Simulation summary

| formula | symmetry | case | method | remark | result | experiment |
|---|---|---|---|---|---|---|
| biphosphammite (H6NO4P) | - | substitutional silicon on the phosphorus site, 1 out of 4 | DD-RSH-CAM | doubtful: the run may have ended in a false, metastable or unconverged electronic or spin state | calculated widest DOS gap near the Fermi level E_F 6.869 eV; calculated HOMO-LUMO energy gap ΔE_HL 0.000 eV | undoped H6NO4P (I-42d): optical gap = 6.8 eV (approximate one-photon absorption edge) |
| tetragonal Br5ClCs2Ge | I4mm | substitutional silicon on the germanium site, 1 out of 4 | optB88-vdW | - | calculated widest DOS gap near the Fermi level E_F 2.053 eV; calculated HOMO-LUMO energy gap ΔE_HL 0.922 eV | - |
| monoclinic Pb4S4SeSn | Cm | neutral vacancy on the sulfur sublattice (site 1 of 4), periodic cell with 30 atoms | r2SCAN0 | - | calculated widest DOS gap near the Fermi level E_F 1.349 eV; calculated HOMO-LUMO energy gap ΔE_HL 1.349 eV | - |
| triclinic H4CdCN2OCl2 | P-1 | substitutional tellurium on the chlorine site (2-fold site), 1 out of 8 | r2SCAN+D3(BJ) | - | calculated widest DOS gap near the Fermi level E_F 2.541 eV; calculated HOMO-LUMO energy gap ΔE_HL 0.846 eV | - |
| CaIrO3-type magnesium metagermanate | - | substitutional phosphorus on the oxygen site (4-fold site), 1 out of 18 | GW (G0W0@r2SCAN) | - | calculated widest DOS gap near the Fermi level E_F 2.356 eV; calculated HOMO-LUMO energy gap ΔE_HL 2.356 eV | undoped MgGeO3 (Pbca): optical gap = 5.68 eV (polycrystal, 295 K, diffuse reflectance) |
| Hf2Sn2S7Se | Pm | - | HISS | - | calculated widest DOS gap near the Fermi level E_F 1.093 eV; calculated HOMO-LUMO energy gap ΔE_HL 1.093 eV | - |
| ilmenite NiTiO3 | R-3 | P substituting for Ti, 1 in 8 | HSE | not the ground state | calculated widest DOS gap near the Fermi level E_F 3.654 eV; calculated HOMO-LUMO energy gap ΔE_HL 0.000 eV; total magnetic moment per cell 15 μB; largest local magnetic moment (spin contribution) 1.707 μB | - |
| monoclinic Al2As3Ga4P3 | Pm | - | DD-RSH-CAM | - | calculated widest DOS gap near the Fermi level E_F 1.944 eV; calculated HOMO-LUMO energy gap ΔE_HL 1.944 eV | - |
| yavapaiite-type BaO8P2Zr | - | substitutional chlorine on the oxygen site (site 2 of 3), 1 out of 32 | HISS | - | calculated widest DOS gap near the Fermi level E_F 5.681 eV; calculated HOMO-LUMO energy gap ΔE_HL 0.849 eV; total magnetic moment per cell 1 μB; largest local magnetic moment (spin contribution) 0.203 μB | - |
| inverse trirutile Cr2WO6 | P42/mnm | neutral W-on-Cr antisite, 36-atom cell | HSEsol | not the ground state | calculated widest DOS gap near the Fermi level E_F 0.495 eV; calculated HOMO-LUMO energy gap ΔE_HL 0.495 eV; total magnetic moment per cell 20 μB; largest local magnetic moment (spin contribution) 2.879 μB | - |
| InGa2AlSb4 | I-42m | neutral In-on-Al antisite, 32-atom cell | HSE | - | calculated widest DOS gap near the Fermi level E_F 0.769 eV; calculated HOMO-LUMO energy gap ΔE_HL 0.769 eV | - |
| tetragonal Ag4BrCl3 | I-42m | - | r2SCAN+D3(BJ)-ATM | - | calculated widest DOS gap near the Fermi level E_F 1.617 eV; calculated HOMO-LUMO energy gap ΔE_HL 1.617 eV | - |
| InGaF6 | R-3 | - | GAM | - | calculated widest DOS gap near the Fermi level E_F 4.439 eV; calculated HOMO-LUMO energy gap ΔE_HL 4.439 eV | - |
| rhombohedral lanthanum gallium oxide | R-3c | substitutional neodymium on the lanthanum site, 12.5% Nd doping | DD-RSH-CAM | doubtful | calculated widest DOS gap near the Fermi level E_F 6.841 eV | undoped LaGaO3 (orthorhombic perovskite, Pnma): band gap = 4.4 eV |
| monoclinic At6LaLi3 | C2 | neutral vacancy on the lithium sublattice (site 2 of 3), periodic cell with 30 atoms | LC-ωPBE | - | calculated widest DOS gap near the Fermi level E_F 4.283 eV; total magnetic moment per cell 1 μB; largest local magnetic moment (spin contribution) 0.466 μB | - |
| hexagonal Cl2F12Pb7 | P-6 | neutral vacancy on the fluorine sublattice (7-fold site), periodic cell with 42 atoms | DD-RSH-CAM | - | calculated widest DOS gap near the Fermi level E_F 3.414 eV; calculated HOMO-LUMO energy gap ΔE_HL 2.165 eV; total magnetic moment per cell 1 μB; largest local magnetic moment (spin contribution) 0.127 μB | - |
| monoclinic Ge2N8Si3Zr | Cc | neutral interstitial germanium, periodic cell with 28 atoms | evGW0@PBEsol | - | calculated widest DOS gap near the Fermi level E_F 2.070 eV; calculated HOMO-LUMO energy gap ΔE_HL 1.552 eV | - |
| NbTeBr3 | P2/c | As substituting for Te, 1 in 8 | r²SCAN | - | calculated widest DOS gap near the Fermi level E_F 0.435 eV; calculated HOMO-LUMO energy gap ΔE_HL 0.435 eV | - |
| monoclinic antimony telluride iodide | C2/m | neutral antimony antisite on the iodine site, periodic cell with 36 atoms | HSE06+D3(BJ) | - | calculated widest DOS gap near the Fermi level E_F 0.801 eV; calculated HOMO-LUMO energy gap ΔE_HL 0.801 eV | undoped SbTeI (phase not stated): optical gap = 1.25 eV (along c, light polarised E parallel to c) |
| Mo2Se3Te | R3m | neutral Se vacancy (site 3 of 3), 24-atom cell | HSE | - | calculated widest DOS gap near the Fermi level E_F 0.375 eV; calculated HOMO-LUMO energy gap ΔE_HL 0.375 eV | Mo2Se3Te (alloy, P63/mmc): optical gap = 1.42 eV (1 layer, photoluminescence peak) |
| Li2MnTeO6 | R3 | - | HSE12 | - | calculated widest DOS gap near the Fermi level E_F 3.428 eV; calculated HOMO-LUMO energy gap ΔE_HL 3.428 eV; largest local magnetic moment (spin contribution) 2.792 μB | - |
| MnI4 | P-1 | - | B1WC | doubtful | calculated widest DOS gap near the Fermi level E_F 0.324 eV; calculated HOMO-LUMO energy gap ΔE_HL 0.324 eV | - |
| zinc-blende MgSe | F-43m | Ge substituting for Se, 1 in 27 | DD-r2SCANH | doubtful | calculated widest DOS gap near the Fermi level E_F 1.721 eV; calculated HOMO-LUMO energy gap ΔE_HL 1.721 eV | undoped MgSe (zincblende, F-43m): band gap = 4.0 eV |
| Rb3WO3F3 | R3 | P substituting for O, 1 in 9 | M05-2X | doubtful | calculated widest DOS gap near the Fermi level E_F 3.862 eV | - |